{"formula": "ferroelectric LiTaO3", "sg": "R3c", "xc": "DFT-HSE06", "theoretical band gap [eV]": 5.38, "experiment": "band gap = 4.7 eV"}
{"formula": "indium scandium oxide (InScO₃)", "sg": "P6₃/mmc", "case": "lattice parameters set to InGaO₃ values", "xc": "DFT-PBEsol", "theoretical lowest direct bandgap [eV]": 2.931}
{"formula": "WSSe", "case": "2D slab", "xc": "DFT-PBE", "theoretical band gap [eV]": 1.70}
{"formula": "bcc Co", "xc": "DFT-PBE", "V/N [Å³ per atom]": 11.0, "experiment": "Co (Fm-3m): volume = 11.17 Å³/atom (diffraction)"}
{"formula": "SrCdSbF", "sg": "P4/nmm", "xc": "DFT-PBEsol", "formation enthalpy [eV per atom]": -1.77}
{"formula": "ordered CsBaCl₁.₅Br₁.₅", "sg": "Pmm2", "case": "lattice parameters set to Cs₂Pb₂Cl₃Br₃ values", "xc": "DFT-PBEsol", "theoretical band gap [eV]": 4.16}
{"formula": "mercury magnesium zinc selenide (Hg₂MgZn₃Se₆)", "sg": "P1", "case": "P1 ordering, 43% unlike pairs", "xc": "DFT-PBE", "V/N [Å³ per atom]": 26.7}
{"formula": "WN", "sg": "P63mc", "case": "-3.6% biaxial strain in the (0001) plane, other dimensions held", "xc": "PET-MAD-S 1.6 (machine-learned potential)", "remark": "without LO-TO splitting", "highest-frequency Γ mode without LO–TO splitting [1/cm]": 807}
{"formula": "FeOCl", "sg": "P2/c", "xc": "rev-vdW-DF2", "largest on-site spin moment [μ_B]": 3.554}
{"formula": "barium titanium lead oxide (Ba₂TiPbO₆)", "sg": "Amm2", "case": "ε_biax = +0.75% in the (001) plane", "xc": "DFT-r2SCAN", "strain energy E_s [meV/atom]": 1.161, "average in-plane normal stress (+ tensile, − compressive) [GPa]": 1.958}
{"formula": "ZrGeO₄", "sg": "Cmmm", "xc": "DFT-HSE06", "theoretical band gap [eV]": 3.08}
{"formula": "h-BN", "xc": "rev-vdW-DF2", "V/N [Å³ per atom]": 8.9, "experiment": "volume = 9.04 Å³/atom (diffraction)"}
{"formula": "Li₆SiMoO₈", "sg": "Pm", "case": "ε_biax = -1.5% in the (001) plane", "xc": "DFT-PBE", "cell length a [Å]": 4.937, "b-axis length [Å]": 6.250, "c-axis length [Å]": 5.516, "density ρ [g cm⁻³]": 2.865, "average nearest-neighbour interatomic distance [Å]": 1.784, "shortest Si–neighbor distance in the first coordination shell [Å]": 1.649}
{"formula": "ordered Cd₃P₀.₅As₁.₅", "sg": "R3̄m", "xc": "DFT-PBE", "theoretical band gap [eV]": 0.00}
{"formula": "rutile TiO₂", "case": "ε_biax = -3% in the (001) plane", "xc": "PET-OMat-S (machine-learned potential)", "V/N [Å³ per atom]": 10.3, "experiment": "unstrained TiO2 (P42/mnm): volume = 10.39 Å³/atom (diffraction)"}
{"formula": "PI₃", "sg": "R3̄", "case": "[11̄00] axis strained uniaxially by -1%", "xc": "r²SCAN+D3(BJ)", "cell length a [Å]": 7.065, "c-axis length [Å]": 21.74, "density ρ [g cm⁻³]": 4.338, "average nearest-neighbour interatomic distance [Å]": 2.489, "shortest P–neighbor distance in the first coordination shell [Å]": 2.488, "maximum distance from P to its first-shell neighbors [Å]": 2.490, "experiment": "unstrained PI3 (hexagonal, P63): density = 4.18 g/cm³ (X-ray density)"}
{"formula": "KLaTi2O6", "sg": "Pmm2", "case": "-2.4% uniaxial strain along [001]", "xc": "DFT-PBE", "strain energy E_s [meV/atom]": 2.140, "longitudinal stress in uniaxial tension (+) or compression (−) [GPa]": -2.284}
{"formula": "YNbC2", "sg": "R-3m", "xc": "PET-OMat-S (machine-learned potential)", "incompressibility [GPa]": 195}
{"formula": "FeB-type MnB", "sg": "Pnma", "xc": "LDA (VWN)", "electronic density of states near the Fermi level (within about 0.2 eV) [states/eV per atom]": 0.729, "electron spin polarization in an energy window around E_F [%]": 27.90, "largest on-site spin moment [μ_B]": 1.669}
{"formula": "manganese iron telluride (MnFeTe₂)", "sg": "P3̄m1", "xc": "DFT-PBE", "cell length a [Å]": 4.144, "c-axis length [Å]": 5.321, "density ρ [g cm⁻³]": 7.679, "average nearest-neighbour interatomic distance [Å]": 2.666, "shortest Te–neighbor distance in the first coordination shell [Å]": 2.672, "maximum distance from Te to its first-shell neighbors [Å]": 2.809}
{"formula": "platinum titanium silicide (Pt₄TiSi₃)", "sg": "Pm", "case": "ε_biax = -1.6% in the (010) plane", "xc": "DFT-PBEsol", "V/N [Å³ per atom]": 15.3}
{"formula": "HfPtGe2", "sg": "Pmn21", "case": "-2% biaxial strain in the (001) plane", "xc": "DFT-r2SCAN", "electronic density of states near the Fermi level (within about 0.2 eV) [states/eV per atom]": 0.344, "strain energy E_s [meV/atom]": 9.244, "average in-plane normal stress (+ tensile, − compressive) [GPa]": -4.274}
{"formula": "sodium cobalt manganese oxide (Na₂CoMnO₄)", "sg": "I4̄m2", "xc": "PW91", "magnetization M [μB/atom]": 0.73}
{"formula": "AlGa5Se6", "case": "sheet", "xc": "DFT-PBE", "lowest Γ-point phonon frequency excluding acoustic modes (imaginary reported as negative) [1/cm]": 53.35}